Sr$_2$PbTiO$_6$ (space group P2$_1$/c) | HSE06 hybrid DFT | calculated min. direct gap: 3.42 eV
MgNbB4 (space group Pmmm), (031) surface | r2SCAN meta-GGA | work function Φ: 4.2 eV
LuY$_2$Au$_6$ (space group I4/mmm) | r2SCAN, from the Fermi surface | mean intraband plasma frequency: 4.75 eV
WPtGa$_4$ (space group F222) | r2SCAN meta-GGA | formation energy per atom: -0.2 eV/atom
RbNaAl$_2$Te$_4$ (space group C2/c) | HSE06 hybrid DFT | calculated min. direct gap: 2.70 eV
Ta$_3$C$_2$ (space group R-3m) | r2SCAN+rVV10, from the optical spectrum | Drude plasma energy ħω_p: 5.33 eV
beta-LiRhO$_2$ | r2SCAN meta-GGA | elastic shear modulus: 51 GPa | elastic modulus: 136 GPa
KLi$_4$Mg$_2$Bi$_2$Sb (space group R3m), temperature: 600, bands: hse06, carriers: electrons, doping: 19 | r2SCAN's bands fitted to HSE06's (with spin-orbit coupling) | electronic band gap used (HSE06 hybrid functional, spin-orbit effects included): 0.87 eV
ferroelectric orthorhombic ZrO$_2$ | r2SCAN meta-GGA | calculated band gap: 4.4 eV; vs experiment: ZrO2 (phase not stated): band gap 5.8 eV (gate oxide)
Sr$_{11}$GaSb$_9$ (space group Iba2), temperature: 300 | Boltzmann equation in PET-MAD, on a structure that the potential relaxed and DFT didn't | direction-averaged lattice thermal conductivity at 300 K from the phonon BTE with a machine-learning interatomic potential: 0.51 W/m-K | κ$_{ph}$ at 300 K along the most thermally conductive direction, from the BTE using a machine learning potential (MLP): 0.53 W/m-K | min. principal κ$_L$ (300 K, BTE, MLIP): 0.48 W/m-K | max/min LTC anisotropy at 300 K (MLIP-BTE): 1.09 | isotopically pure mean κ$_L$ at 300 K (MLIP, BTE): 0.51 W/m-K | mean ratio of phonon linewidth to phonon frequency at 300 K from the Boltzmann equation with MLIP force constants: 2.77 %
AgGeSbO$_5$ (space group Pna2$_1$), temperature: 300 | Boltzmann equation in r2SCAN+rVV10 | mean fractional phonon linewidth ⟨Γ/ω⟩ at T = 300 K from vdW-corrected r²SCAN: 4.2 % | proportion of κ$_{lat}$ due to interband phonon tunnelling at 300 K (r2SCAN with vdW interactions): 63 %
Tb4CO3 (space group P2/c) | r2SCAN meta-GGA | formation energy per atom: -2.6 eV/atom
Li$_5$AgIn$_4$Al$_2$Te$_{12}$ (space group C2) | r2SCAN meta-GGA | net spin moment: 0.0 μB/atom
Hf2TcB2 (space group P4/mbm) | r2SCAN meta-GGA | theoretical density: 12.24 g/cm3 | energy above the convex hull of competing phases: -24 meV atom⁻¹ | E$_{coh}$ per atom: 7.14 eV/atom | total DOS at the Fermi energy: 0.23 per eV per atom
BaPb$_2$F$_6$ (space group Immm) | r2SCAN+rVV10 | net spin moment: 0.0 μB/atom
GaSe (space group Pnnm) | r2SCAN+rVV10 | average volume per atom: 24 A^3/atom; vs experiment: GaSe (P63/mmc): volume 24.24 Å³/atom (diffraction)